First-principles data

monoclinic TaYO₄ (P2₁/c) was studied in MS2 (remark: doubtful: it includes the strain energy of another functional's geometry), where its formation enthalpy equals -3.35 eV per atom. As measured, TaYO4 (M' monoclinic, P2/c) has a formation enthalpy of -2067 kJ/mol, or -3.571 eV/atom (powder, 298 K, oxide melt solution calorimetry with literature oxide enthalpies). Within PET-OMat-S (machine-learned potential), monoclinic TiNiLi₂S₄ (P2/m) (+1% uniaxial strain along [001]) is found to have a volume per atom of 16.0 Å³ per atom. Within AM05, tetragonal TaAlO₄ (I4̄m2) is found to have a formation enthalpy of -2.81 eV per atom. GaSc3N4 (Pmmm) was studied in PBE, where its formation enthalpy equals -1.61 eV per atom. CdZn2S2Te (P3m1) was studied in Stillinger-Weber (force field), where its min. optical phonon freq. at Γ (imag. as negative) equals 34.80 cm^-1. Within CHGNet 0.3.0 (machine-learned potential), zeta-Nb₂O₅ (+1% uniaxial strain along [010]) is found to have a volume per atom of 12.9 Å³ per atom. When unstrained Nb2O5 (C2/c) is measured, the volume is 11.91 Å³/atom (diffraction). Within PBEsol, tetragonal CaTiO3 (I4/mcm) (+0.75% uniaxial strain along [100]) is found to have a volume per atom of 11.1 Å³ per atom. As measured, unstrained CaTiO3 (I4/mcm) has a volume of 11.76 Å³/atom (298 K, diffraction). Within PET-OMat-S+D3(BJ) (machine-learned potential), monoclinic ordered AlSe₀.₇₅S₀.₂₅ (Cm) is found to have a formation enthalpy of -0.71 eV per atom. Within HSE06@PBE, rutile MgF2 (P42/mnm) (-1.6% biaxial strain in the (001) plane) is found to have a calculated Eg of 9.22 eV. As measured, unstrained MgF2 (P42/mnm) has an optical gap of 11.8 eV (single crystal). Within PET-OMat-S (machine-learned potential), rhombohedral ordered MnS₀.₅Te₀.₅ (R3̄m) (-2.4% uniaxial strain along [0001]) is found to have a strain energy Es of 3.500 meV/atom and a uniaxial stress (+ tensile, − compressive) of -2.224 GPa. Within PBE, NbMo (Cmmm) (-3% biaxial strain in the (001) plane, other dimensions held) is found to have a density of states within about 0.2 eV of the Fermi energy of 0.580 states/eV per atom, an avg. Fermi velocity vF of 8.151 10⁵ m/s, a strain energy Es of 48.30 meV/atom and a half-trace of the in-plane stress tensor (compression negative) of -16.38 GPa. Within MACE-MPA-0 (machine-learned potential), zinc-blende BP (+3% biaxial strain in the (001) plane, other dimensions held) (remark: without LO-TO splitting) is found to have a highest phonon wavenumber at q = 0 (without LO–TO splitting) of 473 cm^-1. Experiment gives unstrained BP (zinc blende, F-43m) a highest zone-centre phonon of 794 cm⁻¹ (300 K, Raman scattering). Within PBE, Y2In3AlN6 (Amm2) is found to have a calculated smallest valence-to-conduction band gap at the same k-point of 0.683 eV. Within LDA, tetragonal MgCuS₂ (P4̄m2) is found to have a calculated Eg of 0.00 eV. Within PBEsol, cubic WO₃ (Pm3̄m) (-1% biaxial strain in the (110) plane) is found to have a volume per atom of 13.6 Å³ per atom. When unstrained WO3 (P21/c) is measured, the volume is 13.22 Å³/atom (diffraction). Fe3Ni2 (P4/mmm) was studied in PBE, where its density of states within about 0.2 eV of the Fermi energy equals 0.690 states/eV per atom, its spin polarisation of the electronic states near the Fermi level equals -39.68 % and its highest spin magnetic moment among all atomic sites equals 2.638 μ_B. In experiments on Fe0.6Ni0.4 (alloy, Fm-3m), the ordered moment is 2.44 μB (polycrystal, for Fe, 298 K, disordered, neutron scattering).